Cs3TaS4 (Pnma): theory against experiment

Volume: measured: 35.46 Å³/atom (153 K, diffraction) | calculated: HSE06 37.42 Å³/atom; r2SCANh 36.7 Å³/atom; r2SCAN+rVV10 35.34 Å³/atom